## GaAl₂N₃ (No. 139)
DFT-r2SCAN results
a: 2.900 Å
unit-cell edge length c: 12.32 Å
crystallographic density Dx: 5.309 g/cm3
average nearest-neighbor distance: 2.021 Å
shortest Al–neighbor distance in the first coordination shell: 2.006 Å
maximum first-shell bond length around aluminum: 2.066 Å

## Nb₄Cu (No. 12)
DFT-HSE06 results
E_form: 0.13 eV atom⁻¹

## ordered In₀.₂₅Al₀.₇₅P₀.₇₅As₀.₂₅ (No. 25)
HSEsol results
computed band gap: 1.97 eV

## MnPd2Pb (Fm-3m)
DFT-r2SCAN results
remark: without LO-TO splitting
highest-frequency Γ mode without LO–TO splitting: 153 cm-1

## Nb₂C (No. 164), uniaxial ε_[0001] = -3.6%, ε⊥ = 0
DFT-HSE06 results
computed band gap: 0.00 eV
experiment: unstrained NbC0.5 (alloy, orthorhombic): band gap = 0 eV (a metal, no gap)

## AgAlSe2 (P42/m)
vdW-DF2 results
E_form: -0.65 eV atom⁻¹

## SrCd₃S₄ (No. 123)
r2SCAN+D3(BJ) results
hole effective mass mh* harmonically averaged over directions: 0.670 m0

## Y₃ScCu₄ (No. 123)
DFT (LDA) results
density of states within about 0.2 eV of the Fermi energy: 0.639 states/eV per atom

## HfZr₃C (No. 221)
DFT-r2SCAN results
density of states within about 0.2 eV of the Fermi energy: 1.127 states/eV per atom
polarization-averaged intraband plasma energy: 3.805 eV
ρ × λ (directional average): 11.67 10⁻¹⁶ Ω m²

## SnZrPb2O7 (C2)
LAK results
computed band gap: 0.41 eV

## ordered AlSi₀.₅Ge₀.₅P (No. 8)
MACE-MPA-0 (machine-learned potential) results
AlSiP–AlGeP mixing energy (R3m endmembers as reference): 9.049 meV atom⁻¹

## ordered Sn₀.₅Ge₀.₂₅Si₀.₂₅ (No. 115)
DFT-PBEsol results
GH: 33.17 GPa
isotropic Young's modulus in the Voigt–Reuss–Hill (VRH) scheme: 83.18 GPa
C11: 104.5 GPa
C12: 24.91 GPa
C13: 40.12 GPa
C33: 87.80 GPa

## LaCuO₂ (No. 194), biaxially strained by -0.5% in the (0001) plane
PBE0 results
computed band gap: 4.69 eV

## ZrCdNAs (No. 166)
PET-OMat-S (machine-learned potential) results
C44: 49.43 GPa
Poisson's ratio from the Hill-averaged bulk and shear moduli: 0.340
longitudinal acoustic velocity (polycrystalline average): 4.348 km/s
polycrystalline transverse sound velocity: 2.140 km/s
elastic-constant Debye temperature TD: 271.9 K

## AlRh (I41/amd)
RPA@r2SCAN results
E_form: -0.72 eV atom⁻¹
experiment: AlRh (Pm-3m): formation enthalpy = -212.7 kJ/mol (powder, direct synthesis calorimetry)

## LiZn2AlO4 (I-42m)
DFT-PBEsol results
frequency of the lowest Γ-point optical mode (negative values denote imaginary frequencies): 152.7 cm-1
orientationally averaged electronic relative permittivity εr,∞: 3.622
n∞ (orientational average): 1.903
optical birefringence (extraordinary minus ordinary): -0.003